Computed values

PuIn (110) surface (space group P4/mmm), 6.6 Å thick | hybrid DFT (HSE06) | total magnetic moment per atom 2.88 Bohr magnetons per atom
LaPdAgSn2 (space group P4/nmm), neutral Pd vacancy, 30-atom supercell, elemental reference states | DFT (r2SCAN) | formation energy E_f 1.52 eV
TaCrAlC (space group P63mc) | r²SCAN+SOC (remark: doubtful: the cells may be in different spin or electronic states, so their differences needn't come from the stated change) | DOS within ~0.2 eV of EF 0.502 states/eV per atom
YZrAs (100) surface (space group I4/mmm), 8.1 Å thick | r²SCAN+D3(BJ) | workfunction 3.49 eV
Ti5Si3 (space group P63/mcm), Ag substituting for Si, 1 in 12 | r²SCAN+SOC (remark: doubtful: it includes the strain energy of another functional's geometry) | substitution energy E_sub 2.99 eV
LiVF4 (space group Cmmm), (100) surface, 9.6 Å film | rMS-RPBEl | DOS within ~0.2 eV of EF 0.311 states/eV per atom | spin polarization near the Fermi level 100 % | largest atomic spin magnetic moment 2.066 μ_B
LaCu2Sb2 (space group Cmme), As substituting for Sb (5-fold site), 1 in 12 | PET-OMAD-S (machine-learned potential) | substitution energy E_sub -0.39 eV
HfTi2TaS2Te5Se (space group Pm) | HSE12s | theoretical band gap 0.00 eV
Au3Ag2In2 (001) surface (space group C2/m), 12.9 Å thick | DFT-LDA | workfunction 4.98 eV
ordered W0.2Mo0.8S2 (space group Cm) | r²SCAN+D3(BJ) | lattice parameter a 15.34 angstrom | lattice constant b 3.171 angstrom | lattice parameter c 11.03 angstrom | volumetric mass density 5.502 g cm⁻³ | avg. NN distance rNN 2.399 angstrom | β (conventional cell) 92.72 deg
MgCd2SSe2 (010) surface (space group Cmc21), 10.9 Å thick | PBEsol+D3 (remark: doubtful: it includes the strain energy of another functional's geometry) | surface energy 0.54 J m⁻²
BaSrMgIn (110) surface (space group F-43m), 11.7 Å thick | r²SCAN+D3(BJ) | DOS within ~0.2 eV of EF 0.614 states/eV per atom
PdCu2Sn4 (10-11) surface (space group R-3m), 11.0 Å thick | rMS-RPBEl | theoretical band gap 0.00 eV
Y2TaPt9 (space group P4/mmm), Gd-for-Y substitution, 1 in every 4 substituted | DFT (r2SCAN) | DOS within ~0.4 eV of EF 0.355 states/eV per atom | spin polarization near the Fermi level -0.23 % | net magnetic moment of the simulation cell (spin only) 6.996 μ_B | largest atomic spin magnetic moment 7.029 μ_B
Cu2CrGaO4 (space group C2/m), Co-for-Cu substitution, 1 in every 8 substituted | hybrid DFT (HSE06) | theoretical largest eigenvalue gap in the neighborhood of the Fermi level 1.646 eV | theoretical energy gap between occupied and unoccupied states 1.646 eV | net magnetic moment of the simulation cell (spin only) 2 μ_B | largest atomic spin magnetic moment 2.610 μ_B [lab value: CuGa0.5Cr0.5O2 (alloy, rhombohedral delafossite, R-3m): band gap 2.79 eV (film, 300 K, UV-Vis transmittance)]
CaS2C2O6F6 (space group R-3) | SevenNet-0+D3(BJ) (machine-learned potential) | E_f -1.76 eV atom⁻¹